Calculated properties

formula & symmetry & case & method & remark & result & measured \\
\hline
2H-YCuO$_{2}$ & P6$_{3}$/mmc & +1.2% isotropic strain within the (10$\bar{1}$0) plane & GW (G₀W₀@HSE06) & - & theoretical E$_{gap}$ 4.25 eV & unstrained YCuO2 (phase not stated): optical gap 3.5 eV \\
C$_{2}$H$_{12}$Ga$_{2}$N$_{2}$ & P2$_{1}$/c & at a pressure of 2 GPa & r2SCAN+D3(BJ) & doubtful & harmonic average of the effective mass of holes over crystal directions 2.128 mₑ & - \\
Cu$_{5}$Zn$_{4}$In intermetallic & P4/mmm & - & DFT-PBEsol & - & bulk modulus B$_{0}$ 125 GPa & - \\
zirconium tin nitride Zr$_{5}$SnN$_{8}$ & F$\bar{4}$3m & - & PET-OMAD-S (machine-learned potential) & - & lowest zone-center optical phonon frequency (negative if imaginary) 87.08 cm^-1 & - \\
zinc-blende MnN & F-43m & - & DFT (r2SCAN) & - & G$_{VRH}$ 53.08 GPa; Young's modulus (Voigt–Reuss–Hill average) 150.1 GPa; c$_{11}$ 361.4 GPa; c$_{12}$ 255.3 GPa; c$_{44}$ 53.11 GPa & - \\
Mg6Rh2Pt & P-3m1 & - & SCAN & - & electronic density of states near the Fermi level (within about 0.2 eV) 0.270 states/eV per atom & - \\
lead tin selenide Pb$_{4}$SnSe$_{5}$ & R$\bar{3}$m & at a pressure of 4.5 GPa & PET-OMAD-S (machine-learned potential) & - & atomic volume 25.9 Å^3/atom & - \\
SrPbHgO$_{2}$Cl$_{2}$ & Cm & - & DFT-PBEsol & - & atomic volume 21.4 Å^3/atom & - \\
magnesium gold antimonide MgAuSb & F$\bar{4}$3m & +1% isotropic strain within the (001) plane & r2SCAN+D3(BJ) & - & electronic density of states near the Fermi level (within about 0.2 eV) 0.135 states/eV per atom & - \\
MgTa3Fe8 & R3m & - & EAM (force field) & - & lowest zone-center optical phonon frequency (negative if imaginary) 98.00 cm^-1 & - \\
LiHfRhPb intermetallic & F$\bar{4}$3m & - & rVV10 & - & harmonic average of the effective mass of holes over crystal directions 0.548 mₑ; G$_{VRH}$ 47.42 GPa; Young's modulus (Voigt–Reuss–Hill average) 124.8 GPa; c$_{11}$ 151.7 GPa; c$_{12}$ 93.70 GPa & - \\
MgZnSi$_{2}$P$_{4}$O$_{16}$ & C2/m & - & hybrid DFT (HSE06) & doubtful: it includes the strain energy of another functional's geometry & E$_{f}$ -2.47 eV atom⁻¹ & - \\
yttrium boride YB & Cmcm & - & DFT (LDA) & - & atomic volume 17.2 Å^3/atom & - \\
CuAl2-type FeGe$_{2}$ & - & -0.75% strain applied along the [001] axis & DFT (r2SCAN) & - & electronic density of states near the Fermi level (within about 0.2 eV) 0.399 states/eV per atom; DOS spin polarization near E$_{F}$ -7.26 %; maximum atom-resolved spin moment 1.953 μB; strain energy E$_{s}$ 0.687 meV/atom; σ$_{uniaxial}$ (tensile > 0) -1.941 GPa & unstrained FeGe2 (I4/mcm): ordered moment 1.2 μB (for Fe) \\
Hg$_{7}$Se$_{5}$Te$_{2}$ & R3m & +1.5% isotropic strain within the (0001) plane & DFT (r2SCAN) & - & strain perpendicular to the (0001) plane -1.279 % & - \\
FeCl4 & I-42m & - & r2SCAN+D3(BJ) & - & a 5.069 Å; length of lattice vector c 10.02 Å; mass density 2.550 g/cm³; ⟨d$_{NN}$⟩ 2.132 Å & - \\
C$_{5}$H$_{5}$BrNO$_{4}$Re & P$\bar{1}$ & at a pressure of 1 GPa & HSE06+D3(BJ) & - & lowest zone-center optical phonon frequency (negative if imaginary) 23.09 cm^-1 & - \\
neodymium sulfide NdS$_{2}$ & P2$_{1}$/c & - & MACE-MPA-0 (machine-learned potential) & - & atomic volume 22.1 Å^3/atom & NdS2 (P4/nmm): volume 21.65 Å³/atom (diffraction) \\
Nb2MoO8 & Cmm2 & - & PET-OMAD-S (machine-learned potential) & without LO-TO splitting & ω$_{max}$(Γ) 920 cm^-1 & - \\
Nb$_{2}$Co$_{7}$ intermetallic & C2/m & +0.8% isotropic strain within the (100) plane & DFT-PBEsol & - & total magnetic moment per atom 0.64 μB per atom & - \\
rubidium sodium iridium fluoride RbNaIrF$_{6}$ & P312 & - & DFT-PBEsol & - & bulk modulus B$_{0}$ 22 GPa & - \\
Ge$_{2}$Sn$_{3}$S$_{6}$Se$_{4}$ & P3m1 & - & r2SCAN+D3(BJ) & doubtful & length of lattice vector c 30.03 Å & - \\
zirconium titanium silicide ZrTi$_{3}$Si$_{2}$ & Fmm2 & - & DFT-PBEsol & doubtful: the average over energy may be far from the value at the Fermi level itself, and can even change the other way & electronic density of states near the Fermi level (within about 0.2 eV) 0.585 states/eV per atom & - \\
Hf$_{3}$SbN & Pm$\bar{3}$m & - & r2SCAN+rVV10 & - & E$_{f}$ -0.78 eV atom⁻¹ & - \\
Ni$_{4}$In intermetallic & Imma & - & r2SCAN-L & - & electronic density of states near the Fermi level (within about 0.2 eV) 0.857 states/eV per atom; DOS spin polarization near E$_{F}$ -46.59 %; maximum atom-resolved spin moment 0.380 μB & - \\
V$_{3}$WP$_{4}$O$_{20}$ & P2 & - & PBE+U & - & atomic volume 12.5 Å^3/atom & - \\
CsSbF$_{4}$ & C2 & - & DFT (r2SCAN) & - & mass density 4.223 g/cm³; ⟨d$_{NN}$⟩ 2.162 Å; a 7.972 Å; lattice constant b 4.954 Å; length of lattice vector c 6.852 Å; angle between the a and c axes of the conventional cell 106.0 deg & - \\
C$_{4}$Br$_{4}$S$_{3}$ & P$\bar{1}$ & - & DSH & - & theoretical minimum direct energy gap 4.077 eV & - \\
gadolinium yttrium gallium oxide GdY$_{3}$Ga$_{4}$O$_{12}$ & Pm & - & hybrid DFT (HSE06) & - & harmonic average of the effective mass of holes over crystal directions 1.148 mₑ; maximum atom-resolved spin moment 6.928 μB & - \\
TiMoS$_{3}$Se & R3m & - & GFN1-xTB (tight binding) & doubtful: it relaxed to a cell whose proportions differ from the given one's by over 8% & lowest zone-center optical phonon frequency (negative if imaginary) 13.18 cm^-1 & - \\
Fe$_{4}$CoSn$_{2}$ intermetallic & R$\bar{3}$m & at a pressure of 3 GPa & DFT (r2SCAN) & - & electronic density of states near the Fermi level (within about 0.2 eV) 0.441 states/eV per atom; DOS spin polarization near E$_{F}$ -33.30 %; maximum atom-resolved spin moment 2.818 μB & - \\
Na$_{4}$K$_{2}$I$_{5}$Cl & C2/m & in the unit cell of Na$_{4}$Ag$_{2}$I$_{5}$Cl & hybrid DFT (HSE06) & - & ⟨d$_{NN}$⟩ 2.991 Å; mean K-site bond distance (CN = 5) 3.230 Å & - \\